Calculated properties

DFT-PBEsol predicts that TiSrO₃ in R3m, No. 160 has a calculated smallest direct gap of 2.267 eV. Experiment gives TiSrO3 (Pm-3m) a smallest direct gap of 3.74 eV (photoelectrolysis quantum efficiency).

DFT-PBE gives Li₃As in P6₃/mmc, No. 194 an elastic constant C33 of 83.46 GPa, an elastic constant C44 of 23.60 GPa, a Poisson's ratio (Hill average) of 0.150, a longitudinal speed of sound in a polycrystal of 5.670 km/s, a transverse speed of sound in a polycrystal of 3.638 km/s and an elastic Debye temperature of 468.9 K.

DFT-PBE gives Al₂GaPAs₂ in P3m1, No. 156 a volume of 22.7 Å³ per atom.

PET-OMAD-S (machine-learned potential) predicts that Zr₂CS MAX phase has a formation energy of -1.50 eV per atom.

PET-OMat-S (machine-learned potential) gives Mo₂BiCsO₈ in P3̄m1, No. 164 a lowest optical phonon at the zone centre (negative if imaginary) of 31.22 cm⁻¹.

PET-OMat-S (machine-learned potential) predicts that Cd7Se2Te5 in R3m has an elastic constant C44 of 11.92 GPa, a Poisson's ratio (Hill average) of 0.332, a longitudinal speed of sound in a polycrystal of 3.177 km/s, a transverse speed of sound in a polycrystal of 1.592 km/s and an elastic Debye temperature of 163.4 K.

DFT-PBE gives NbWCN in Pmma (-4.5% biaxial strain in the (001) plane, other dimensions held) a density of states within about 0.2 eV of the Fermi level of 0.208 states/eV per atom, an energy relative to the unstrained cell of 121.4 meV/atom and a mean in-plane stress, positive in tension of -45.72 GPa.

DFT-PBEsol predicts that Magnéli phase V₅O₉ has a volume of 9.8 Å³ per atom. In experiments on it, the volume is 10.09 Å³/atom (diffraction).

r2SCAN+D3(BJ)-ATM predicts that ordered In₀.₂₅Ga₀.₇₅N in Pm, No. 6 has a volume of 12.3 Å³ per atom.

MACE-MPA-0 (machine-learned potential) predicts that SSi3O8 in C2 has a volume of 14.4 Å³ per atom.

PBEsol+D3 predicts that GaIn₃PAs₃ in Pmm2, No. 25 (-3% biaxial strain parallel to (001)) (remark: doubtful: the gap is so narrow that the bands may be crossed or inverted) has a calculated smallest direct gap of 0.098 eV.

SevenNet-0 (machine-learned potential) gives AlIn₄P₄As in Cm, No. 8 (remark: without LO-TO splitting) a highest zone-center phonon of 387 cm⁻¹.